First-principles data

[r²SCAN] Cu2ZnGeS2Se2 (Pmn2_1): unit-cell edge length a = 7.676 angstrom, lattice constant b = 6.644 angstrom, length of lattice vector c = 6.306 angstrom, density = 5.031 g/cm³, mean nearest-neighbour distance = 2.302 angstrom, min. internuclear distance = 2.254 angstrom
[GGA-PBEsol] Ta2Mo2C3 (C2/m), (010) surface, thickness t = 4.6 Å: vacuum work function = 4.13 eV
[GGA-PBEsol] Ag3Cu2 (R-3m): average DOS within approximately ±0.4 eV of the Fermi level = 0.285 states/eV per atom
[N12-SX] KIrSe2 (R-3m), (11-20) surface, 5.8 Å film (remark: doubtful: it includes the strain energy of another functional's geometry): γ_surf = 0.91 J m-2
[r²SCAN] LiTiSi2O6 clinopyroxene (C2/c), (001) surface, thickness t = 9.9 Å: ionization energy = 5.84 eV
[HISS] BaAl2Te4 (P4/nbm): calculated energy gap = 2.59 eV
[HSE] LiCu2Si (Fm-3m), Cd_Cu, substituted fraction x = 1/16 (remark: doubtful): substitution energy E_sub = 1.05 eV
[r²SCAN] Zr4IrPt (P4/mcc), (101) surface, thickness t = 4.2 Å: γ_surf = 1.79 J m-2
[WC] CuAu3Ag2Zn8 (Pm) (remark: doubtful: it includes the strain energy of another functional's geometry): energy relative to the composition-weighted average of Au2AgZn4 and Cu2AgZn4 in their R-3m forms = 19.05 meV/atom
[HSE] K2AuAgO4 (Amm2), (010) surface, 6.4 Å film: ionization energy = 4.92 eV
[r²SCAN] WFe5Al4 (P4/mmm), (101) surface, thickness t = 8.5 Å (remark: doubtful: the cell isn't fully relaxed): magnetic moment per atom = 0.70 μB per atom
[r2SCAN0] Ba3V2O8 (R-3m), P_O (5-fold site), with 3.12% phosphorus: calculated widest band gap in the vicinity of the Fermi level = 2.715 eV, calculated energy separation between the highest filled and lowest empty states = 2.715 eV, total spin moment m_s of the cell = 1 μ_B, largest single-site spin moment (m_max) = 0.430 μ_B [lab value: undoped Ba3V2O8 (R-3m): band gap = 3.8 eV (powder, diffuse reflectance)]
[DD-r2SCANH] Ge3N4 (I4_1/amd), Zn_Ge (4-fold site), substituted fraction x = 1/12 (remark: doubtful: the moment doesn't fit the electron count, so bands are partly filled on this k-mesh): calculated widest band gap in the vicinity of the Fermi level = 2.426 eV, calculated energy separation between the highest filled and lowest empty states = 0.000 eV, total spin moment m_s of the cell = 1.501 μ_B, largest single-site spin moment (m_max) = 0.219 μ_B
[HSEsol+SOC] Sc2Pd2Pb (P4/mbm): mean atomic volume = 18.9 Å3/atom
[MACE-MPA-0 (machine-learned potential)] Zr3PdAu2Zn3 (P-62m), (10-10) surface, thickness t = 6.4 Å: γ_surf = 1.65 J m-2
[HSE] Rb2LiVS4 (Fddd), Ti substituting for V, 1 in 4: calculated energy separation between the highest filled and lowest empty states = 0.000 eV
[MS-B86bl] A15 Nb3Pt (Pm-3n), Cr_Pt, substituted fraction x = 1/8 (remark: doubtful: it includes the strain energy of another functional's geometry): substitution energy E_sub = 1.76 eV
[HSE] TiTaCN (R3m), (11-20) surface, thickness t = 6.1 Å: average DOS within approximately ±0.2 eV of the Fermi level = 0.263 states/eV per atom
[HSE] Rh5InAl4 (P4/mmm) (remark: doubtful: it includes the strain energy of another functional's geometry): heat of formation = -1.22 eV atom⁻¹
[r²SCAN] Ga2Al4AsSb5 (P3m1), Mg substituting for Al (site 2 of 4), 1 in 16 (remark: doubtful: the moment doesn't fit the electron count, so bands are partly filled on this k-mesh): total spin moment m_s of the cell = 0.542 μ_B, largest single-site spin moment (m_max) = 0.050 μ_B
[HSE] Ga2Al2P3As (Cmm2): calculated widest band gap in the vicinity of the Fermi level = 1.973 eV, calculated energy separation between the highest filled and lowest empty states = 1.973 eV
[r²SCAN] MgGa2SnN4 (Pm), neutral O_i, 32-atom supercell, referenced to the pure elements: defect formation enthalpy ΔH_f = 0.55 eV
[HSE] La3IrPt2 (C2/m): average DOS within approximately ±0.4 eV of the Fermi level = 0.481 states/eV per atom
[GGA-PBEsol] YPdGe2 (Cmcm): K_0 = 104 GPa